First-principles data

orthorhombic KFeO2 (space group Pbca) by HSE06 -> length of lattice vector a 5.625 Å, unit-cell edge length b 11.278 Å, c lattice constant 15.921 Å [observed: a = 5.577, b = 11.227, c = 15.89 Å (diffraction, on the paper's own axes)]
triclinic WOF4 (space group P-1) by vdW-DF-cx -> length of lattice vector a 5.282 Å, unit-cell edge length b 8.794 Å, c lattice constant 8.830 Å, α 112.07 degrees, β angle 92.66 degrees, lattice angle γ 92.74 degrees
alpha-quartz-type GaAsO4 by MS2 -> length of lattice vector a 4.997 Å, c lattice constant 11.460 Å [observed: a = 4.986, c = 11.375 Å (173 K, diffraction)]
rock-salt MgS (space group Fm-3m) by r²SCANh -> length of lattice vector a 5.198 Å [observed: a = 5.2 Å (298 K, X-ray powder diffraction)]
tetragonal Cr5Ge3 (space group I4/mcm) by LDA -> length of lattice vector a 9.121 Å, c lattice constant 4.600 Å [observed: a = 9.41, c = 4.78 Å (tetragonal)]
orthorhombic SbSeI (space group Pnma) by HSEsol -> length of lattice vector a 8.730 Å, unit-cell edge length b 4.102 Å, c lattice constant 10.479 Å [observed: a = 8.708, b = 4.131, c = 10.422 Å (on the paper's own axes)]
Eu3Fe5O12 garnet by r²SCAN0 -> length of lattice vector a 12.445 Å [observed: a = 12.52 Å (garnet, 298 K)]
cerussite (PbCO3) (space group Pnma) by PBE -> length of lattice vector a 6.311 Å, unit-cell edge length b 5.233 Å, c lattice constant 8.560 Å [observed: a = 6.147, b = 5.183, c = 8.499 Å (diffraction, on the paper's own axes)]
β-AgI (space group P63mc) by BEEF-vdW -> length of lattice vector a 4.759 Å, c lattice constant 7.826 Å [observed: a = 4.58, c = 7.49 Å (wurtzite, 93 K)]
Cr2SiO4 (space group Fddd) by revTPSS -> length of lattice vector a 5.701 Å, unit-cell edge length b 9.528 Å, c lattice constant 11.121 Å [observed: a = 5.7, b = 9.585, c = 11.165 Å (diffraction, on the paper's own axes)]
tetragonal HgIn2Se4 (space group I-4) by optB86b-vdW -> length of lattice vector a 5.891 Å, c lattice constant 11.638 Å [observed: a = 5.764, c = 11.8 Å (defect chalcopyrite, 298 K)]
scheelite-type PbMoO4 by BLYP -> length of lattice vector a 5.578 Å, c lattice constant 12.517 Å [observed: a = 5.435, c = 12.11 Å (wulfenite)]